When the (100) surface of AgO4I (I-42m) (7.8 Å film) is calculated with DFT (PBEsol), the specific surface energy is 0.13 J m-2.
We ran r²SCAN+D4 on the (11-20) face of InGa₂AsSb₂ (No. 156) (slab thickness = 8.8 Å) and found that its IP is 4.92 eV.
We ran PBE+D2 on B2 TiZn (No. 221) and found that its theoretical band gap is 0.00 eV.
When ordered AlSe₀.₅S₀.₅ (No. 187) (ε_biaxial = +1.5%, strain plane (0001) in the ordered-cell basis) is calculated with PBE+D3(BJ), the a-axis length is 3.691 Å and the unit cell dimension c is 15.86 Å.
We ran DFT (PBEsol) on the (100) face of ordered NaCl₀.₆Br₀.₄ (No. 12) (slab thickness = 18.2 Å) and found that its IP is 6.46 eV.
When the (110) face of ruthenium oxide (No. 141) (slab thickness = 5.4 Å) is calculated with PW91 (remark: doubtful: it includes the strain energy of another functional's geometry), the specific surface energy is 1.48 J m-2.
We ran HSE06@PBE on the (100) face of zirconium oxide (No. 137) (slab thickness = 3.6 Å) and found that its IP is 7.30 eV.
We ran DFT (PBEsol) on neutral V_{Ni} in NiAl₄ (No. 12) (30-site supercell) and found that its density of states within about 0.4 eV of the Fermi energy is 0.410 states/eV per atom.
We ran SevenNet-0 (machine-learned potential) on HfWCN (P3m1) and found that its bulk modulus K is 348 GPa.
When In_{Sn} (site 2 of 2) in ordered Sn₀.₂Ge₀.₂Si₀.₆ (No. 160) (1 of 6 replaced) is calculated with r2SCAN meta-GGA, the ΔE_sub is 0.39 eV.
We ran PET-OMat-S (machine-learned potential) on TaPb₂SiGe₄ (No. 111) (remark: doubtful: the cell and its end members may not have kept one structure) and found that its Pb₃SiGe₄–Ta₃SiGe₄ mixing energy (P-43m endmembers as reference) is -9.419 meV per atom.
We ran DFT (PBE) on the (010) face of Ta₂WMo₂ (No. 8) (slab thickness = 6.8 Å) and found that its workfunction is 4.67 eV.
We ran DFT-LDA on the (100) face of TaW₅ (No. 10) (slab thickness = 5.5 Å) and found that its specific surface energy is 4.04 J m-2.
We ran PET-MAD-S 1.6 (machine-learned potential) on YSc4N5 (I4/m) and found that its Hill-averaged shear modulus G_H is 151.4 GPa, its modulus of elasticity (Hill average) is 354.3 GPa, its single-crystal elastic constant C11 is 382.4 GPa, its single-crystal elastic constant C12 is 77.47 GPa, its single-crystal elastic constant C13 is 78.76 GPa and its single-crystal elastic constant C33 is 375.3 GPa.
When Lu2Si4TaNbO16 (P-4m2) is calculated with DFT (PBE) (remark: doubtful: it includes the strain energy of another functional's geometry), the heat of formation is -2.93 eV per atom.
As measured, bulk Ag2Se (P212121) has a band gap of 0.2 eV (polycrystal). We ran HSE03 on the (100) face of β-silver(I) selenide (slab thickness = 9.0 Å) and found that its theoretical minimum direct energy gap is 1.897 eV.
We ran PBEsol+D3(BJ) on neutral V_{Hg} in ordered Hg₀.₂₅Zn₀.₇₅S (No. 115) (biaxial ε_∥ = +1.2%, (001) plane in the ordered lattice's basis, cell size 32 atoms, μ_i at pure-element values) (remark: doubtful: it includes the strain energy of another functional's geometry) and found that its E_form is 2.97 eV.
Experimentally, LuGa3 (Pm-3m) has a band gap of 0 eV (a metal, no gap). When LuGa₃ (No. 221) is calculated with WC, the theoretical band gap is 0.00 eV.
We ran PBE+D3(BJ) on Al_{Sn} in SnSi₅C₆ (No. 156) (1 of 4 replaced) (remark: doubtful: it includes the strain energy of another functional's geometry) and found that its ΔE_sub is -2.16 eV.
We ran PBE+D3(BJ) on ordered HfSe₁.₅S₀.₅ (No. 164) and found that its single-crystal elastic constant C33 is 44.21 GPa, its single-crystal elastic constant C44 is 13.12 GPa, its largest normal-mode wavenumber at the simulation cell's Brillouin-zone center is 288.2 cm^-1 and its HfS₂–HfSe₂ mixing energy (P-3m1 endmembers as reference) is 2.732 meV per atom.
We ran r²SCAN+rVV10 on Sb_{Te} in 2H-molybdenum ditelluride (No. 194) (6.25% Sb doping) and found that its a-axis length is 3.559 Å, its unit cell dimension c is 13.85 Å, its mean dopant–neighbour distance over the 3 closest atoms is 2.736 Å and its relative change in mean atomic volume is -1.784 %.
We ran r²SCAN+D3(BJ) on neutral V_{Ti} in ordered Zr₀.₅Ti₀.₅O₂ (No. 51) (48-site supercell) and found that its net spin magnetic moment per cell is 4 Bohr magnetons and its largest local spin magnetic moment μ_spin is 0.825 Bohr magnetons.
We ran r2SCAN meta-GGA on ilmenite TiFeO₃ (remark: doubtful: the gap is so narrow that the bands may be crossed or inverted) and found that its theoretical band gap is 0.08 eV.
When Cr₂MoSi (No. 40) is calculated with DFT-LDA (remark: doubtful: it includes the strain energy of another functional's geometry), the Cr₃Si–Mo₃Si mixing energy (Pm-3n endmembers as reference) is 58.90 meV per atom.
Experiment gives PbSe (Fm-3m) an electron affinity of 4.2 eV. We ran revPBE on the (110) surface of rock-salt PbSe (Fm-3m) (8.6 Å film) and found that its electron affinity χ is 3.24 eV.
When potassium metal (No. 229) is calculated with WC, the density of states within about 0.4 eV of the Fermi energy is 0.759 states/eV per atom.
We ran DFT (PBE) on TaVC (P3m1) and found that its density of states within about 0.2 eV of the Fermi energy is 0.385 states/eV per atom, its Fermi-surface average of v_F is 2.576 10⁵ m/s, its Hill-averaged shear modulus G_H is 122.6 GPa, its modulus of elasticity (Hill average) is 313.1 GPa, its single-crystal elastic constant C11 is 444.5 GPa and its single-crystal elastic constant C12 is 140.6 GPa.
We ran DFT-LDA on ordered Bi₂S₁.₅Se₁.₅ (No. 6) (remark: doubtful: it includes the strain energy of another functional's geometry) and found that its heat of formation is -0.42 eV per atom.
When the (010) face of ordered Hf₀.₅Zr₀.₅O₂ (No. 11) (slab thickness = 7.2 Å) is calculated with DFT-LDA, the theoretical minimum direct energy gap is 3.531 eV.
When neutral Liᵢ in octalithium plumbate (No. 148) (30-atom cell, chemical potentials of the pure elements) is calculated with vdW-DF-cx, the E_form is -0.44 eV.
We ran DFT (PBEsol) on the (0001) face of indium sulphide (No. 167) (slab thickness = 8.9 Å) and found that its electron affinity χ is 5.04 eV.
When Si₂GeC (No. 156) is calculated with DFT (PBEsol) (remark: doubtful: the cell and its end members may not have kept one structure), the SiC–SiGe mixing energy (P63mc endmembers as reference) is 458.1 meV per atom.